Computed values

Task: estimate the EAM (force field) result for Co$_{2}$NiPd in P2$_{1}$/m, no. 11.
Answer: average volume per atom 12.2 Å³/atom

Task: estimate the r2SCAN meta-GGA result for KBaGeO$_{3}$F in P$\bar{6}$m2, no. 187 (remark: doubtful).
Answer: harmonic average of the effective mass of holes over crystal directions 1.879 m_0

Task: estimate the r²SCAN+SOC result for Au$_{2}$GaPb$_{2}$ in Cmc2$_{1}$, no. 36 (ε_[100] = -2.25%, uniaxial).
Answer: electronic DOS in a window of about ±0.2 eV centered on the Fermi energy 0.281 states/eV per atom

Task: estimate the PET-OMAD-S (machine-learned potential) result for CdHg4S5 in I-4.
Answer: average volume per atom 25.2 Å³/atom

Task: estimate the r2SCAN meta-GGA result for BaSrZrTaO6 in P4/nmm.
Answer: average volume per atom 14.0 Å³/atom

Task: estimate the M06-HF result for orthorhombic ordered AgIn0.25Ga0.25Al0.5S2 in Amm2, No. 38.
Answer: theoretical minimum direct band gap 7.357 eV and median photon energy hν for optical transitions 12.84 eV

Q: What does rev-vdW-DF2 give for ordered TiSe$_{1.5}$Te$_{0.5}$ in P$\bar{6}$m2, no. 187?
A: The formation energy from the elements is -0.91 eV/atom.

Task: estimate the r²SCAN-L result for RbB$_{3}$S$_{5}$ in P1, no. 1 (using the KB$_{3}$S$_{5}$ cell parameters).
Answer: theoretical E$_{gap}$ 2.68 eV

Task: estimate the DFT (PBEsol) result for ordered Zn0.4Cd0.6Se0.1S0.1Te0.8 in P1 (-0.5% biaxial strain in the (001) plane).
Answer: theoretical E$_{gap}$ 0.71 eV

Q: What does r2SCAN meta-GGA give for NbPt$_{2}$Ni in I4/mmm, no. 139 (using the HfPt$_{2}$Ni cell parameters)?
A: The shear sound speed (polycrystalline) is 2.570 km s⁻¹ and the Debye temperature from elastic constants is 345.5 K.

Task: estimate the r2SCAN meta-GGA result for PtNi4In in P-6m2 (remark: doubtful: it includes the strain energy of another functional's geometry).
Answer: formation energy from the elements 0.04 eV/atom

Q: What does HSE06 hybrid DFT give for CsHI$_{2}$ in I4/mcm, no. 140 (ε_[100] = -1.5%, uniaxial)?
A: The average electron effective mass is 0.66 m_0.

Task: estimate the BEEF-vdW result for Zr$_{2}$Ru$_{3}$CoSi$_{2}$Ge in Amm2, no. 38.
Answer: average volume per atom 15.3 Å³/atom

Q: What does PBEsol+DMFT give for L12 CrPt$_{3}$ in Pm$\bar{3}$m, no. 221 ((110)-plane biaxial strain: +1.5%)?
A: The max. long-lived d moment (PM state) is 3.467 μ_B and the largest instantaneous d-shell moment m$_{inst}$ is 3.724 μ_B.

Q: What does DFT (PBEsol) give for NbAu$_{6}$Ni in P4/mmm, no. 123 (remark: doubtful: two programs disagree under PBEsol)?
A: The electronic DOS in a window of about ±0.4 eV centered on the Fermi energy is 1.080 states/eV per atom and the maximum spin magnetic moment on a single atom is 0.650 μ_B.

Q: What does DFT (PBEsol) give for ordered Ba$_{0.75}$Ca$_{0.25}$Se in P4/mmm, no. 123?
A: The harmonic average of the effective mass of holes over crystal directions is 0.451 m_0, the shear modulus (VRH average) is 24.02 GPa, the VRH-averaged elastic modulus E is 60.51 GPa, the elastic constant C$_{11}$ is 71.77 GPa and the elastic constant C$_{12}$ is 39.23 GPa.

Task: estimate the DFT (PBEsol) result for chalcopyrite zinc germanium diarsenide in I$\bar{4}$2d, no. 122 (ε_[100] = +2.4%, uniaxial).
Answer: average volume per atom 22.6 Å³/atom
Experiment gives unstrained ZnGeAs2 (I-42d) a volume of 22.40 Å³/atom (diffraction).

Task: estimate the DFT (PBEsol) result for In2TaNbO8 in P2 (+2.4% biaxial strain in the (010) plane).
Answer: longest Ta–neighbour distance in the first coordination sphere 2.119 angstrom and relative change in the (010) interplanar spacing -2.399 %

Task: estimate the r²SCAN+SOC result for Ca$_{3}$ZnO in Pm$\bar{3}$m, no. 221.
Answer: electronic DOS in a window of about ±0.2 eV centered on the Fermi energy 0.558 states/eV per atom

Q: What does r2SCAN meta-GGA give for Bi$_{3}$SbS$_{3}$ in P2$_{1}$/m, no. 11 ((100) biaxial strain, ε$_{∥}$ = +2%, ε$_{⊥}$ = 0)?
A: The theoretical E$_{gap}$ is 0.80 eV.

Task: estimate the DFT-LDA result for hcp elemental iron in P6$_{3}$/mmc, no. 194.
Answer: electronic DOS in a window of about ±0.2 eV centered on the Fermi energy 1.116 states/eV per atom and Fermi-surface average of v$_{F}$ 3.860 10⁵ m/s

Q: What does MACE-MPA-0 (machine-learned potential) give for ZnSnBi$_{2}$ in Pmmn, no. 59 (ε_[001] = -1%, uniaxial)?
A: The total energy per atom referenced to zero strain is 0.224 meV/atom and the longitudinal stress in uniaxial tension (+) or compression (−) is -0.246 GPa.

Q: What does DFT (PBEsol) give for BaO6 in C2/c (remark: doubtful)?
A: The c lattice constant is 8.413 angstrom.

Q: What does vdW-DF2 give for Sn$_{3}$VN in C2/m, no. 12 (remark: doubtful: the cells may differ in a second way, such as a distortion that only some of them made, so their differences needn't come from the stated change)?
A: The electronic DOS in a window of about ±0.2 eV centered on the Fermi energy is 0.579 states/eV per atom.

Task: estimate the HSE06 hybrid DFT result for NbRu$_{4}$Al$_{3}$ in I4/mmm, no. 139.
Answer: theoretical E$_{gap}$ 0.00 eV

Q: What does DFT (PBEsol) give for Zr$_{2}$AgGa$_{3}$ in R$\bar{3}$m, no. 166?
A: The average volume per atom is 17.1 Å³/atom.

Q: What does HSE06 hybrid DFT give for Pt$_{2}$In in I4/mmm, no. 139 (pressure: 15 GPa)?
A: The average volume per atom is 15.6 Å³/atom.

Task: estimate the HSEsol result for TiAu$_{4}$ in I4/m, no. 87 ((001) biaxial strain, ε$_{∥}$ = +2%, ε$_{⊥}$ = 0) (remark: doubtful: the average over energy may be far from the value at the Fermi level itself, and can even change the other way).
Answer: electronic DOS in a window of about ±0.2 eV centered on the Fermi energy 0.327 states/eV per atom

Q: What does HSE06 hybrid DFT give for Zr$_{2}$Ti$_{2}$S$_{7}$Se in Cm, no. 8?
A: The theoretical minimum direct band gap is 0.647 eV.

Q: What does PET-OMAD-S (machine-learned potential) give for TiSiSe in P4/nmm, no. 129?
A: The elastic constant C$_{44}$ is 86.27 GPa, the VRH Poisson's ratio is 0.226, the longitudinal wave speed c$_{L}$ in a polycrystal is 6.384 km s⁻¹, the shear sound speed (polycrystalline) is 3.799 km s⁻¹ and the Debye temperature from elastic constants is 499.9 K.

Task: estimate the r2SCAN meta-GGA result for NbW$_{5}$Mo$_{6}$ in Immm, no. 71.
Answer: unit cell dimension a 4.479 angstrom, length of lattice vector b 6.339 angstrom, c lattice constant 13.45 angstrom, mass density 13.81 g/cm^3 and average nearest-neighbor distance ⟨d$_{NN}$⟩ 2.727 angstrom

Q: What does DFT (PBEsol) give for CuIrSnSe4 in Imma?
A: The average volume per atom is 21.5 Å³/atom.